Simulation summary

[PBEsol+D3] Ga4AlIn3N8 (R-3m) (remark: doubtful: it includes the strain energy of another functional's geometry): energy of mixing ΔE_mix (reference states: GaInN2 and GaAlN2, both in space group R-3m) = 55.67 meV/atom
[MACE-MPA-0 (machine-learned potential)] wolframite indium tantalate (P2/c): atomic volume = 13 A^3/atom [measured: volume = 11.98 Å³/atom (diffraction)]
[DFT (r2SCAN)] Sb4SeTe5, neutral Te vacancy (site 2 of 3) in a sheet, 20-atom cell (remark: doubtful): ionization potential = 4.8 eV
[DFT-LDA] TaNbWC3 (I4mm), neutral Ta-on-Nb antisite, 30-atom cell: mean outward NN displacement Δr around the defect = -0.014 Å, maximum atomic displacement in the host lattice = 0.107 Å